Simulation summary

Q: What does PBE+D3(BJ) give for a Te_Se center (site 3 of 4) in ordered In₀.₂₅Ga₀.₇₅Se [P3m1] (on 1 of 16 sublattice sites)?
A: The a is 3.848 angstrom, the c is 16.17 angstrom, the average bond length at the dopant site (3 nearest neighbors) is 2.781 angstrom and the change in cell volume per atom is 1.445 %.

Task: estimate the GGA-PBEsol result for Hf₄Zn₃SnO₁₂ [Im3̄].
Answer: a 7.796 angstrom, crystallographic density D_x 8.556 g cm⁻³, avg. NN distance r_NN 2.079 angstrom and average distance from Zn to its 4 nearest neighbors 2.033 angstrom

Task: estimate the GGA-PBE result for a Ga_Ge center (next to 2 Ge and 2 Si) in ordered Si₀.₅Ge₀.₅ [Pmma] (on 1 of 16 sublattice sites).
Answer: a 3.968 angstrom, lattice parameter b 3.961 angstrom, c 11.27 angstrom, average bond length at the dopant site (4 nearest neighbors) 2.442 angstrom and change in cell volume per atom 0.214 %

Q: What does GGA-PBE give for a N_O center (site 2 of 2) in ZrBaO₃ [Cmmm] (16.7% N-doped, under +0.8% (110) epitaxial strain)?
A: The a is 5.978 angstrom, the lattice parameter b is 6.027 angstrom, the c is 4.262 angstrom, the average bond length at the dopant site (2 nearest neighbors) is 2.159 angstrom and the change in cell volume per atom is 0.513 %.

Q: What does GGA-PBEsol give for NiPdSi₂ [P4mm]?
A: The a is 3.220 angstrom, the c is 4.899 angstrom, the crystallographic density D_x is 7.235 g cm⁻³, the avg. NN distance r_NN is 2.361 angstrom and the shortest interatomic distance is 2.311 angstrom.

In experiments on CdSe (cadmoselite, wurtzite type, P63mc), the density is 5.66 g/cm³ (X-ray density).
Task: estimate the GGA-PBEsol result for CdSe [Fm-3m].
Answer: a 5.621 angstrom, crystallographic density D_x 7.160 g cm⁻³, avg. NN distance r_NN 2.810 angstrom and shortest interatomic distance 2.810 angstrom

In the lab, ZrN (NaCl type, Fm-3m) shows a density of 7.349 g/cm³ (X-ray density).
Q: What does GGA-PBE give for ZrN [Immm]?
A: The a is 3.249 angstrom, the lattice parameter b is 3.251 angstrom, the c is 4.595 angstrom, the crystallographic density D_x is 7.200 g cm⁻³, the avg. NN distance r_NN is 2.297 angstrom and the average distance from N to its 6 nearest neighbors is 2.298 angstrom.

Task: estimate the GGA-PBE result for an Y_Hf center in tetragonal HfO₂ (doped at 1 in 8, biaxially strained by +0.75% in the (001) plane).
Answer: a 3.616 angstrom, c 5.247 angstrom, average bond length at the dopant site (4 nearest neighbors) 2.281 angstrom and change in cell volume per atom 0.630 %

Task: estimate the GGA-PBE result for NbHfC₂ [R3̄m].
Answer: a 3.220 angstrom, c 15.83 angstrom, crystallographic density D_x 10.36 g cm⁻³, avg. NN distance r_NN 2.268 angstrom and shortest interatomic distance 2.257 angstrom

Experimentally, Zr0.5Ti0.5O2 (orthorhombic, Pbcn) has a density of 5.15 g/cm³ (theoretical density from unit cell).
Q: What does GGA-PBE give for ordered Zr₀.₅Ti₀.₅O₂ [Pnc2]?
A: The a is 5.071 angstrom, the lattice parameter b is 4.826 angstrom, the c is 5.717 angstrom, the crystallographic density D_x is 4.820 g cm⁻³, the avg. NN distance r_NN is 1.923 angstrom and the average distance from Zr to its 6 nearest neighbors is 2.113 angstrom.

Q: What does GGA-PBEsol give for Al₄CuTi [Cmmm]?
A: The a is 9.022 angstrom, the lattice parameter b is 11.04 angstrom and the c is 4.317 angstrom.

Task: estimate the GGA-PBEsol result for Ga₃Al₂ScAs₆ [P31m].
Answer: a 7.064 angstrom and c 6.626 angstrom

Task: estimate the GGA-PBEsol result for a two-dimensional structure of GeBiSbTe₄.
Answer: a 4.218 angstrom and vertical distance between the top and bottom atoms 11.01 angstrom

Task: estimate the GGA-PBEsol result for a Pb_Zr center (next to 2 C and 4 N) in Zr₄CN₃ [Pm3̄m] (doped with 12.5% lead).
Answer: a 4.655 angstrom, average bond length at the dopant site (6 nearest neighbors) 2.447 angstrom and change in cell volume per atom 4.982 %

Task: estimate the PBE+D3(BJ) result for ordered W₀.₅Mo₀.₅STe [P3m1].
Answer: a 3.313 angstrom and c 12.77 angstrom

Task: estimate the rev-vdW-DF2 result for NbWTe4 [P-6m2].
Answer: a 3.601 angstrom and c 13.90 angstrom

Task: estimate the GGA-PBE result for an Au_Cu center in ordered Sr₀.₅Ca₀.₅CuO₂ [I4/mmm] (doped with 12.5% gold).
Answer: a 5.606 angstrom, c 6.709 angstrom, average bond length at the dopant site (4 nearest neighbors) 2.052 angstrom and change in cell volume per atom 1.946 %

Q: What does GGA-PBE give for ordered Hf₀.₅Zr₀.₅W₂ [F4̄3m]?
A: The a is 7.638 angstrom, the crystallographic density D_x is 14.98 g cm⁻³, the avg. NN distance r_NN is 2.855 angstrom and the average distance from W to its 6 nearest neighbors is 2.700 angstrom.

When Sr2MnO4 (I4/mmm) is measured, a = 3.787, c = 12.496 Å (diffraction).
Task: estimate the LDA result for Sr2MnO4 [I4/mmm].
Answer: a 3.706 angstrom and c 12.30 angstrom

Task: estimate the GGA-PBEsol result for ZnS [I4̄m2] (with -1% equibiaxial strain applied parallel to (001)).
Answer: a 3.751 angstrom and c 5.415 angstrom

Experiment gives PtCs2C2 (P-3m1) a = 5.63, c = 5.229 Å (diffraction).
Q: What does r²SCAN give for PtCs₂C₂ [P3̄m1]?
A: The a is 5.703 angstrom, the c is 5.213 angstrom, the crystallographic density D_x is 5.485 g cm⁻³, the avg. NN distance r_NN is 2.236 angstrom and the shortest interatomic distance is 1.269 angstrom.

Q: What does GGA-PBEsol give for ordered Hf₀.₅Ti₀.₅CoSb [R3m]?
A: The a is 4.178 angstrom and the c is 20.48 angstrom.

Task: estimate the r²SCAN result for a Se_N center (site 1 of 3) in Ti₆CN₅ [P1̄] (on 1 of 10 sublattice sites).
Answer: a 3.067 angstrom, lattice parameter b 5.310 angstrom, c 8.119 angstrom, average bond length at the dopant site (6 nearest neighbors) 2.392 angstrom and change in cell volume per atom 6.452 %

Q: What does GGA-PBE give for a Ga_In center (site 2 of 2) in In₂Mg₅ [C2/m] (doped with 25% gallium)?
A: The a is 15.90 angstrom, the lattice parameter b is 6.174 angstrom, the c is 7.356 angstrom, the average bond length at the dopant site (10 nearest neighbors) is 2.969 angstrom and the change in cell volume per atom is -2.876 %.